Crystal; Space group; Case; Method; Remark; Result; experiment
α-calcium difluoride; -; Y-for-Ca substitution next to an Y-for-Ca substitution; hybrid DFT (HSE06); -; binding energy of the complex (Y_Ca⁺¹ + Y_Ca⁺¹ ⇌ (Y_Ca-Y_Ca)⁺², isolated defects minus complex) -0.50 eV; -
wurtzite GaN; P63mc; C on N's site next to a vacancy of Ga; hybrid DFT (HSE06); "C_N–v_Ga(+4) can rearrange into a lower defect; C_N–v_Ga can rearrange into a lower defect; the host may rearrange around C_N(+3)"; binding energy of the complex (C_N⁺³ + V_Ga⁺¹ ⇌ (C_N-V_Ga)⁺⁴, isolated defects minus complex) 6.10 eV; -
tarapacaite (dipotassium chromate); -; (010) surface plane, top layer O, then K₂CrO₂; DFT (r2SCAN); -; computed Eg(surface) 3.08 eV; -
3C-carborundum; -; H interstitial, optimal growth conditions for forming the defect; r2SCAN with HSE06 band edges; -; "ΔEf(q = +1) with the Fermi energy at the VBM 1.29 eV; ΔEf(q = -1) with the Fermi energy at the VBM 4.90 eV"; -
diindium pentatelluride(I); -; -; r2SCAN+rVV10; -; volume 35.1 Å³ per atom; In2Te5 (C2/c): volume 35.19 Å³/atom (diffraction)
C15 NbCr2; Fd-3m; (110) surface, ending in half a plane of Cr over NbCr; DFT (r2SCAN); -; "mean surface excess energy per unit area 3.29 J/m^2; isotropic part of the mean tensile surface stress 3.5 N/m"; -
wurtzite indium monophosphide; P6₃mc; (213̄0) surface plane, top layer InP, then InP; r2SCAN+rVV10; -; "outward relaxation of surface In atoms relative to the slab center -0.52 Å; outward relaxation of surface P atoms relative to the slab center 0.20 Å"; -
La₃O₂₄Y₁₃; C2; (001) surface plane, top layer YO₂, then Y₂O, YO₂ and O, from the bulk band edges; hybrid DFT (HSE06); -; electron affinity χ 0.59 eV; -
Au₂O₄Sr; I4₁/a; Au-site vacancy; r2SCAN with HSE06 band edges; -; "(0/+1) defect level above the top of the valence band 0.91 eV; (0/+1) defect level below the bottom of the conduction band 2.35 eV; (-1/0) defect level above the top of the valence band 1.71 eV; (-1/0) defect level below the bottom of the conduction band 1.54 eV; (-2/-1) defect level above the top of the valence band 2.15 eV; (-2/-1) defect level below the bottom of the conduction band 1.10 eV"; -
barium hexaselenodiphosphate(IV); P2₁/c; N-for-Se substitution, Wyckoff site 4e at 0.15, 0.2, 0.96, growth conditions giving the lowest defect formation energy; r2SCAN+rVV10 with HSE06 band edges; -; "ΔEf(q = +1) with the Fermi energy at the VBM 2.24 eV; ΔEf(q = 0) with the Fermi energy at the VBM 2.48 eV; ΔEf(q = -1) with the Fermi energy at the VBM 3.38 eV"; -
aluminium nitride; -; Zr-for-Al substitution next to a Ga-for-Al substitution; PBE0; -; "binding energy of the complex (Ga_Al⁰ + Zr_Al⁺¹ ⇌ (Ga_Al-Zr_Al)⁺¹, isolated defects minus complex) 0.02 eV; binding energy of the complex (Ga_Al⁰ + Zr_Al⁰ ⇌ (Ga_Al-Zr_Al)⁰, isolated defects minus complex) -0.01 eV; binding energy of the complex (Ga_Al⁰ + Zr_Al⁻¹ ⇌ (Ga_Al-Zr_Al)⁻¹, isolated defects minus complex) -0.04 eV"; -
NiAs-type CuSn; P63/mmc; neutral Cu vacancy, Cu-rich; DFT (r2SCAN); -; formation enthalpy 0.51 eV; -